DFT results

[HSE06] In4GaPAs4 [R3m], +4.5% biaxial strain in the (0001) plane: theoretical band gap = 0.24 eV
[BEEF-vdW] Al3BP3N [#25]: formation energy per atom = -0.41 eV atom⁻¹
[HISS] PtSn [#198]: density of states within about 0.4 eV of the Fermi energy = 0.281 states/eV per atom
[HSE06] MgCd2ZnSe4 [#111]: effective mass of electrons = 0.14 m₀
[PBEsol] Ca3SiO [#74], -2% equibiaxial strain in (001): lowest q = 0 optical phonon frequency ν_opt (minus sign if imaginary) = 28.12 cm-1
[r2SCAN] CrMn2Ga [#225], +2.4% equibiaxial strain in (001) (remark: doubtful: the run may have ended in a false, metastable or unconverged electronic or spin state; without LO-TO splitting): top zone-centre optical mode = 248 cm-1
[r2SCAN+D3(BJ)] gallium selenide [#194], starting from the NiAs-type structure: density of states within about 0.2 eV of the Fermi energy = 0.275 states/eV per atom, average Fermi velocity = 8.447 10⁵ m/s, structural energy difference relative to the P63/mmc form = 294.7 meV per atom
[AM05] La2Ag3Si [#25]: formation energy per atom = -0.38 eV atom⁻¹
[PBEsol] hafnium oxide [#29], uniaxial strain ε = -1.5% along [001]: atomic volume = 10.8 Å3/atom [observed: unstrained HfO2 (P21/c): volume = 11.53 Å³/atom (diffraction)]
[r2SCAN+SOC] CsRbH2Te2 [#6], at the lattice parameters of CsRbH2Se2: theoretical band gap = 2.31 eV
[SevenNet-0 (machine-learned potential)] HfNb3C4 [Pm-3m] (remark: without LO-TO splitting): top zone-centre optical mode = 539 cm-1
[WC] Cs2OsO2F4 [#12]: atomic volume = 18.1 Å3/atom
[PET-OMAD-S (machine-learned potential)] NaZnSeH [#166]: atomic volume = 18.1 Å3/atom
[PET-OMat-S (machine-learned potential)] cobalt mononitride [#216]: formation energy per atom = 0.05 eV atom⁻¹
[HISS] RhSn [P63/mmc] (remark: doubtful): average Fermi velocity = 9.861 10⁵ m/s
[r2SCAN] PbSnTe2 [#166]: unit-cell edge length a = 4.561 Å, unit-cell parameter c = 44.77 Å, mass density = 7.180 g/cm^3, mean nearest-neighbour distance = 3.217 Å
[r2SCAN+SOC] LaPt2Sn [#166]: density of states within about 0.2 eV of the Fermi energy = 0.458 states/eV per atom
[AM05] PdNi2AgSn2 [#65], +1.6% equibiaxial strain in (100): atomic volume = 17.7 Å3/atom
[BEEF-vdW] Ti3Rh5 [#123]: atomic volume = 15.1 Å3/atom [observed: Ti3Rh5 (Pbam): volume = 14.24 Å³/atom (diffraction)]
[PET-MAD-S 1.6 (machine-learned potential)] Zr2Ag3 [#129], +1% equibiaxial strain in (100): atomic volume = 19.4 Å3/atom
[r2SCAN] YInCO [R-3m]: hole effective mass (harmonic mean over directions) = 0.272 m₀
[HSE06] VGaF6 [R-3], +0.75% biaxial strain in the (0001) plane: theoretical band gap = 3.71 eV
[PBEsol] VFeRhPt [#47], uniaxial strain ε = +0.5% along [001] (remark: doubtful): density of states within about 0.2 eV of the Fermi energy = 0.571 states/eV per atom, average Fermi velocity = 3.571 10⁵ m/s, spin polarization near EF = -51.47 %, largest atomic spin magnetic moment = 2.513 μ_B, strain energy per atom = 0.256 meV per atom, uniaxial normal stress (compression negative) = 1.240 GPa
[WC] TiSi2C3 [#156] (remark: doubtful: it includes the strain energy of another functional's geometry): formation energy per atom = -0.15 eV atom⁻¹
[HSE06] MnFe2Al3 [#65] (remark: doubtful: the cells may be in different spin or electronic states, so their differences needn't come from the stated change): density of states within about 0.4 eV of the Fermi energy = 0.274 states/eV per atom, spin polarization near EF = -7.89 %, largest atomic spin magnetic moment = 3.776 μ_B
[r2SCAN] TaRuBi [#216]: mass density = 13.26 g/cm^3, mean nearest-neighbour distance = 2.713 Å, unit-cell edge length a = 6.266 Å, mean distance between the bismuth site and the 4 closest atoms = 2.713 Å
[LAK] molybdenum diphosphide [#36], uniaxial strain ε = -0.5% along [100]: theoretical band gap = 0.00 eV [observed: unstrained MoP2 (orthorhombic Cmc21): band gap = 0 eV (metallic, no gap)]
[PET-OMAD-S (machine-learned potential)] AgCuPS4 [#82], -4.5% equibiaxial strain in (001): atomic volume = 20.4 Å3/atom
[PBEsol] ZrHfAlC [#164]: atomic volume = 16.6 Å3/atom
[vdW-DF3-opt2] RuPt [#123], +3.6% [100]/[001] shear strain: lowest q = 0 optical phonon frequency ν_opt (minus sign if imaginary) = 149.7 cm-1
[r2SCAN+rVV10] Ni5GeSi [#123]: density of states within about 0.2 eV of the Fermi energy = 0.255 states/eV per atom
[optB86b-vdW] Al3BN2P2 [P3m1]: atomic volume = 13.2 Å3/atom